Calculated properties

tetragonal Ba2CdWO6 in No. 87, under 6 GPa pressure by r2SCAN → atomic volume 14.0 Å³ per atom
wolfram, +0.75% uniaxial deformation along [110] by r2SCAN → atomic volume 15.9 Å³ per atom [lab value: unstrained W (Im-3m): volume = 15.85 Å³/atom (298 K, diffraction)]
tetragonal Hg<sub>2</sub>AgAlS<sub>4</sub> in I-42m, No. 121 by PBEsol → m<sub>e</sub>* 0.09 m_0
Cu2HgTiSe2Te2 in Fmm2 by HSE06 → calculated E<sub>g</sub> (direct) 0.980 eV
trigonal Mg<sub>3</sub>Zn<sub>3</sub>Se<sub>5</sub>Te in P3m1, No. 156 by r2SCAN → calculated E<sub>g</sub> (direct) 1.320 eV
tetragonal CaAuNiGe<sub>2</sub> in I-4m2, No. 119 by HSE06 → lowest zone-centre optic mode frequency (negative when imaginary) 27.26 1/cm
tetragonal Zr<sub>2</sub>MoAg in P4/mmm, No. 123 by r2SCAN+SOC → formation enthalpy -0.09 eV atom⁻¹
Ta<sub>2</sub>GaC MAX phase in P6<sub>3</sub>/mmc, No. 194 by OFR2 → formation enthalpy -0.57 eV atom⁻¹
hexagonal RuRh in P-6m2, No. 187 by r2SCAN → formation enthalpy 0.03 eV atom⁻¹
orthorhombic LaAgPt<sub>2</sub>Tl<sub>2</sub> in Cccm, No. 66 by HSE06 (remark: without LO-TO splitting) → highest Γ-point phonon frequency 188 1/cm
hexagonal Cu<sub>3</sub>Sn in P6<sub>3</sub>/mmc, No. 194, (11-20)-plane biaxial strain: +3%, cell clamped out of plane by HSE06 → lowest zone-centre optic mode frequency (negative when imaginary) 80.56 1/cm
orthorhombic Ca<sub>2</sub>Pt<sub>2</sub>CoNiP<sub>4</sub> in C222, No. 21 by r2SCAN → density 7.621 g/cm³, avg. NN distance r<sub>NN</sub> 2.463 Å, cell length a 5.682 Å, b-axis length 9.601 Å, c 5.687 Å, average nearest-neighbor distance at the 4-coordinate Pt site 2.379 Å
tetragonal ordered InP<sub>0.6</sub>As<sub>0.4</sub> in I-4m2, No. 119 by PBEsol → Voigt–Reuss–Hill shear modulus 29.84 GPa, modulus of elasticity (Hill average) 77.15 GPa, c<sub>11</sub> 108.8 GPa, c<sub>12</sub> 28.49 GPa, c<sub>13</sub> 49.10 GPa
monoclinic ordered TiS<sub>1.5</sub>Se<sub>0.5</sub> in C2/m, No. 12, fixed Zr<sub>2</sub>S<sub>3</sub>Se cell by rVV10 → lowest zone-centre optic mode frequency (negative when imaginary) -82.79 1/cm
tetragonal ordered Sn<sub>0.5</sub>Si<sub>0.5</sub>O<sub>2</sub> in I-4, No. 82, pressurized to 7.5 GPa by DD-RSH-CAM → calculated E<sub>g</sub> (direct) 7.035 eV
YAuOSe in Cmme by rev-vdW-DF2 (remark: doubtful) → directional harmonic mean hole mass ⟨1/m<sub>h</sub>*⟩⁻¹ 0.309 m_0